Calculated properties

revPBE gives TaNb2C3 (R32) a density of states N(E) averaged over approximately E_F ± 0.2 eV of 0.840 states/eV per atom. PBE+D3(BJ) predicts that GaBP2 (P3m1) has a ΔH_f of -0.12 eV/atom. DFT (LDA) gives TaTiSe4 (P-3m1) a calculated band gap of 0.00 eV. DFT-PBE gives YNbO4 (P21/c) (+2.4% uniaxial strain along [001], other dimensions held) a strain energy E_s of 5.846 meV/atom and a σ (uniaxial, tension positive) of 6.130 GPa. DFT-r2SCAN predicts that B20 RuGe (at 6 GPa) has a lattice parameter along the a axis of 4.809 Å, a crystal density of 10.37 g/cc, an average distance from each atom to its closest neighbor of 2.439 Å, a minimum first-shell coordination distance d_min of Ge of 2.439 Å, a maximum first-shell Ge–neighbour separation r_max of 2.464 Å and a change in cell volume of -2.913 %. In the lab, RuGe (cubic, P213) at ambient pressure shows a = 4.85 Å. DFT-PBEsol gives Ba4Hf2ZrTiO12 (I4mm) an electron effective mass m* of 0.68 m_0. DFT-r2SCAN predicts that GaBNSb (P3m1) (remark: doubtful) has an average band velocity magnitude at E_F of 9.453 10⁵ m/s. HSE06@PBE predicts that NaYSn2O6 (P4/mmm) has a calculated band gap of 3.25 eV. DFT-r2SCAN gives hexagonal close-packed technetium (+2.4% uniaxial strain along [1-100]) a calculated band gap of 0.00 eV. In experiments on unstrained Tc (hcp, P63/mmc), the band gap is 0 eV (a metal, no gap). PBE0@PBE predicts that K2SbNbO6 (Pmm2) (-3% biaxial strain in the (100) plane, other dimensions held) has a calculated minimum direct band gap of 4.526 eV. HSE06@PBE predicts that SnSi7 (Cm) has a calculated band gap of 0.67 eV. SevenNet-l3i5 (machine-learned potential) predicts that ZrNbCN (P4/mmm) has a ΔH_f of -1.11 eV/atom. MACE-MPA-0 (machine-learned potential) gives B2 NiMn (Pm-3m) a mean atomic volume of 12.6 Å3/atom. In the lab, NiMn (Pm-3m) shows a volume of 13.23 Å³/atom (diffraction). DFT-PBEsol predicts that SnTeSe (Cm) has a mean Te-site bond distance (CN = 3) of 2.961 Å. PBE+D3(BJ) predicts that Bi6TeSe5 (P3m1) (-1.5% biaxial strain in the (0001) plane) has a strain energy E_s of 3.277 meV/atom and an avg. in-plane stress (+ = tension) of -1.166 GPa. rVV10 predicts that WMoTe4 (P-6m2) (+0.8% uniaxial strain along [1-100]) has a wavenumber of the lowest-lying optical phonon at the Brillouin zone centre (negative if imaginary) of 21.76 1/cm. Tersoff (force field) gives GeSi5 (Imm2) (at 8 GPa) a mean atomic volume of 19.0 Å3/atom. WC gives TaNb3C2N2 (Pmm2) (+1.5% biaxial strain in the (001) plane, other dimensions held) a density of states N(E) averaged over approximately E_F ± 0.2 eV of 0.577 states/eV per atom. DFT-PBE predicts that TiVZn6 (P4/mmm) has a K_0 of 108 GPa. DFT (LDA) predicts that InGaS3 (Cm) has a calculated minimum direct band gap of 1.199 eV. Experimentally, InGaS3 (P61) has a band gap of 2.73 eV (imaging spectroscopic ellipsometry). DFT-PBE predicts that FeCo2CSn (P4/mmm) (+1.5% biaxial strain in the (001) plane) has a mean atomic volume of 11.7 Å3/atom. revTPSS predicts that a freestanding sheet of indium monosulfide (InS) has a calculated band gap of 2.11 eV. DFT-PBE gives CdZn (P-6m2) a density of states N(E) averaged over approximately E_F ± 0.2 eV of 0.299 states/eV per atom and an average band velocity magnitude at E_F of 12.50 10⁵ m/s. PET-OMat-S (machine-learned potential) predicts that a freestanding sheet of HfSnSe2Te2 (+4% uniaxial strain in its plane, at right angles to a shortest lattice vector, other dimensions held) has a strain energy E_s of 3.174 meV/atom and a σ_2D (uniaxial, tensile positive) of 0.470 N/m.